First-principles data

Compound	Symmetry	System	Method	Remark	Highest phonon wavenumber at q = 0 (without LO–TO splitting) [cm⁻¹]	experiment
Y2RuSi2	P4/mbm	-	PBEsol	without LO-TO splitting	396	-
LuAlTa2O8	P2/m	-	PBEsol	without LO-TO splitting	820	-
barium tin sulfide (Ba2SnS3)	P-3m1, No. 164	-	LDA	without LO-TO splitting	242	-
W2V2CN3	Pm	-	PBEsol	without LO-TO splitting	702	-
In5N2PAs2	R3m, No. 160	+0.8% (0001) biaxial strain	PET-OMAD-S (machine-learned potential)	without LO-TO splitting	514	-
Ga2Al2N3P	Cmm2, No. 35	+0.5% (001) biaxial strain	r²SCAN	without LO-TO splitting	609	-
Si2Ge3C	Imm2, No. 44	under 5 GPa pressure	r²SCAN	without LO-TO splitting	683	-
sodium lithium tin oxide (Na2Li2SnO4)	C2/m, No. 12	-	MACE-MPA-0 (machine-learned potential)	without LO-TO splitting	554	-
cadmium zinc telluride (Cd2Zn3Te5)	I-4m2, No. 119	[100]–[001] shear strain: +2.4%	HSE06	without LO-TO splitting	191	-
yttrium aluminum gallium nitride (YAl2GaN4)	Pmm2, No. 25	-	r²SCAN	without LO-TO splitting	722	-
strontium carbide (SrC2)	P42/mnm, No. 136	-	vdW-DF3-opt1	without LO-TO splitting	1907	SrC2 (I4/mmm): highest zone-centre phonon 1852 cm⁻¹ (Raman)
SnGe3C2	P3m1	at 7.5 GPa	PBEsol	without LO-TO splitting	687	-
V5NbC2N4	Amm2, No. 38	-	MACE-MPA-0 (machine-learned potential)	without LO-TO splitting	670	-
iron rhodium cobalt silicide (FeRhCoSi)	F-43m, No. 216	ε_[001] = +1%, uniaxial	r²SCAN	without LO-TO splitting	292	-
Hg4Se3S	Amm2	-3% uniaxial strain along [010]	PBEsol	without LO-TO splitting	239	-
scandium tin oxide (Sc3SnO)	Pm-3m, No. 221	-	LDA	without LO-TO splitting	476	-